DFT results

Calculations on Ru5Cu3 in P-6m2 with PET-OMAD-S (machine-learned potential) yield a shear modulus (VRH average) of 114.7 GPa, an isotropic Young's modulus in the Voigt–Reuss–Hill (VRH) scheme of 295.4 GPa, a stiffness matrix element C11 of 429.6 GPa, a stiffness matrix element C12 of 159.1 GPa, a stiffness matrix element C13 of 132.3 GPa and a stiffness matrix element C33 of 390.2 GPa.

With PET-MAD-S 1.6 (machine-learned potential), we obtain for Pd3PtW2 in Pmm2 a shear modulus (VRH average) of 102.2 GPa, an isotropic Young's modulus in the Voigt–Reuss–Hill (VRH) scheme of 268.5 GPa, a Poisson's ratio (Hill) of 0.314, a longitudinal wave velocity of the polycrystalline aggregate of 4.814 km/s, a transverse sound velocity v_t of the polycrystalline aggregate of 2.505 km/s and an elastic-constant Debye temperature T_D of 338.4 K.

With SevenNet-0 (machine-learned potential), we obtain for PtNiSb2 in P-3m1 a shear modulus (VRH average) of 9.97 GPa, an isotropic Young's modulus in the Voigt–Reuss–Hill (VRH) scheme of 29.11 GPa, a stiffness matrix element C11 of 134.0 GPa, a stiffness matrix element C12 of 121.3 GPa, a stiffness matrix element C13 of 104.3 GPa and a stiffness matrix element C33 of 188.1 GPa.

When Ni4W (alloy, Fm-3m) is measured, the Young's modulus is 253 GPa (film, nanoindentation). With PET-OMat-S (machine-learned potential), we obtain for Ni4W in R-3m a shear modulus (VRH average) of 57.65 GPa, an isotropic Young's modulus in the Voigt–Reuss–Hill (VRH) scheme of 158.2 GPa, a stiffness matrix element C11 of 297.8 GPa, a stiffness matrix element C12 of 209.9 GPa, a stiffness matrix element C13 of 116.7 GPa and a stiffness matrix element C33 of 374.0 GPa.